Simulation summary

compound; symmetry; system; method; remark; calculated band-gap energy [eV]; experiment
barium yttrium indium telluride (Ba2YInTe5); Cmc2_1; -; vdW-DF2; -; 0.53; band gap 1.36 eV (powder, diffuse reflectance)
vacancy-ordered double perovskite rubidium hexabromotellurate(IV); -; lattice parameters and atomic positions from r2SCAN+rVV10; G0W0@r2SCAN; -; 3.29; optical gap 2.07 eV (powder, UV-visible absorption edge)
RDP (rubidium dihydrogen orthophosphate); I-42d; -; LAK; -; 5.97; -
wurtzite aluminium nitride; P6_3mc; r2SCAN-optimized structure; HSE06; -; 5.59; band gap 6.2 eV (adamantine, 300 K)
CaTiSiO5; C2/c; -; HSE06+D3; -; 4.82; -
cubic SrF2; Fm-3m; -; PBEsol; -; 6.89; -
gamma-lithium aluminium oxide; -; -; PBEsol; -; 4.63; -
NdVO4; I41/amd; on the r2SCAN structure; HISS; 4f levels left out; 5.23; optical gap 3.72 eV (zircon, single crystal, 298 K, direct, from Urbach-edge fit, optical absorption)
CsTmZnTe3; Cmcm; on the r2SCAN+rVV10 structure; G0W0@PBE; 4f levels left out; 2.50; -
caesium silver antimony chloride double perovskite; -; -; HSE06, corrected for spin-orbit coupling; -; 2.25; -
KTP-type thallium titanyl phosphate; -; -; r2SCAN+D4; -; 3.07; -
uranium(II) oxide; Fm-3m; -; vdW-DF2; -; 0.00; -